First-principles data

LDA run on Hf2Ni2Al (space group P4/mbm), (100) surface, 7.0 Å film finished: vacuum work function = 3.61 eV
SevenNet-0 (machine-learned potential) run on Sc2TaNbO8 (space group P2) finished: formation energy = -3.15 eV atom⁻¹
PBE run on Zr2GeSiO8 (space group I-4), neutral Si-on-Zr antisite (site 2 of 2), 24-atom cell finished: mean outward displacement of first-shell atoms from the defect site = -0.041 Å, max. displacement of host atoms = 0.356 Å
HSE06@PBE run on chalcopyrite MgSiN2 (110), 6.5 Å slab finished: calculated direct band gap = 3.903 eV; vs experimental value: MgSiN2 (Pna21): smallest direct gap = 6.35 eV (film, optical transmittance)
PBE run on TiAl3C3 (space group P63/mmc), N substituting for C (3-fold site), 1 in 18 finished: density of states within about 0.4 eV of the Fermi energy = 0.233 states/eV per atom
r2SCAN run on Pd2InAs (space group Pmn21) (remark: doubtful: it includes the strain energy of another functional's geometry) finished: formation energy = -0.46 eV atom⁻¹
MACE-MPA-0 (machine-learned potential) run on alpha-LiGaO2 (space group R-3m) finished: average volume per atom = 9.1 Å3/atom; vs experimental value: LiGaO2 (Pna21): volume = 10.75 Å³/atom (diffraction)
LDA run on SnBiSbTe4 (space group R3m), 2D form, 1 ML finished: cleaving energy = 0.30 J m-2
PET-OMAD-S+D3(BJ) (machine-learned potential) run on MoSSe (space group Pnma), V(S)[0] center, 24-site supercell, all Δμ = 0 relative to the elemental phases finished: E_form = 3.64 eV
PBE run on Na2AgCuI4 (space group P-42m) (remark: doubtful: the cell and its end members may not have kept one structure) finished: mixing energy relative to Na3CuI4 and Ag3CuI4 in the P-43m structure = 3.570 meV per atom
HSE06@PBE run on Hf2ZrS6 (space group C2/m), sheet, 2 layers finished: calculated electronic band gap = 2.01 eV
PW91 run on CaAgCoAs2 (100) (space group I-4m2), 6.2 Å slab finished: density of states within about 0.2 eV of the Fermi energy = 0.601 states/eV per atom